Simulation summary

Task: estimate the r2SCAN+rVV10 result for Mg7Hg7ZnMoSe8S8 (space group Pm).
Answer: maximum local magnetic moment 2.23 μ_B, magnetization 0.00 T, magnitude of the spin polarisation P at the Fermi energy 0.00 % and energetic preference for ferromagnetism over the lowest-lying alternative ordering -17 meV per magnetic atom

Q: What does r2SCAN+U give for FeGaO3 (space group P21/m)?
A: The maximum local magnetic moment is 3.92 μ_B, the magnetization is 0.00 T and the energetic preference for ferromagnetism over the lowest-lying alternative ordering is -185 meV per magnetic atom.
Experimentally, FeGaO3 (Pc2_1n, Pna21) has an ordered moment of 4.5 μB (for Fe, Fe2 site). Experimentally, FeGaO3 (orthorhombic Pc2_1n, Pna21) has a saturation moment per atom of 0.09 μB (ceramic, 5 K, vibrating sample magnetometry).

Q: What does r2SCAN+U give for BaLa15Ni8O32 (space group #1)?
A: The maximum local magnetic moment is 1.62 μ_B, the magnetization is 0.05 T and the energetic preference for ferromagnetism over the lowest-lying alternative ordering is -29 meV per magnetic atom.

Q: What does r²SCAN give for Gd16Si7O36(AsO4) (space group P1) (remark: the magnetic order is undecided)?
A: The maximum local magnetic moment is 6.89 μ_B, the magnetization is 0.21 T and the energetic preference for ferromagnetism over the lowest-lying alternative ordering is -2 meV per magnetic atom.

Q: What does r²SCAN give for Nb12O29 (space group #12) (remark: the magnetic order is undecided)?
A: The maximum local magnetic moment is 0.10 μ_B, the magnetization is 0.03 T and the magnitude of the spin polarisation P at the Fermi energy is 57 %.

Q: What does r²SCAN give for Mn2Co8Ir10B (space group #160)?
A: The maximum local magnetic moment is 3.37 μ_B, the magnetization is 0.00 T, the magnitude of the spin polarisation P at the Fermi energy is 0.00 % and the energetic preference for ferromagnetism over the lowest-lying alternative ordering is -43 meV per magnetic atom.

Task: estimate the r2SCAN+U+rVV10 result for Mn3(SeO3)4 (space group P-1) (remark: the magnetic order is undecided).
Answer: maximum local magnetic moment 4.17 μ_B, magnetization 0.57 T and energetic preference for ferromagnetism over the lowest-lying alternative ordering 0.0 meV per magnetic atom

Q: What does r²SCAN give for LiMgMn2Te4 (space group #82)?
A: The maximum local magnetic moment is 4.28 μ_B, the magnetization is 0.41 T, the magnitude of the spin polarisation P at the Fermi energy is 100 % and the energetic preference for ferromagnetism over the lowest-lying alternative ordering is 37 meV per magnetic atom.

Q: What does r²SCAN give for Co5Ga (space group #12)?
A: The maximum local magnetic moment is 1.86 μ_B, the magnetization is 1.46 T, the magnitude of the spin polarisation P at the Fermi energy is 58 % and the energetic preference for ferromagnetism over the lowest-lying alternative ordering is 61 meV per magnetic atom.

Task: estimate the r²SCAN result for Ag2CrS2F (space group #164) (remark: the magnetic order is undecided).
Answer: maximum local magnetic moment 2.83 μ_B, magnetization 0.00 T and energetic preference for ferromagnetism over the lowest-lying alternative ordering -1 meV per magnetic atom

Task: estimate the r2SCAN+U result for Ba16Cu7ThHfTe7O48 (space group #123).
Answer: maximum local magnetic moment 0.73 μ_B, magnetization 0.00 T and energetic preference for ferromagnetism over the lowest-lying alternative ordering -12 meV per magnetic atom

Q: What does r2SCAN+U+rVV10 give for triclinic FeVO4 (space group P-1)?
A: The maximum local magnetic moment is 3.98 μ_B, the magnetization is 0.00 T and the energetic preference for ferromagnetism over the lowest-lying alternative ordering is -11 meV per magnetic atom.
In experiments on FeVO4 (P-1), the ordered moment is 4.51 μB (for Fe, the largest of three sites, along the ellipse's major axis, at 2 K, by neutron diffraction).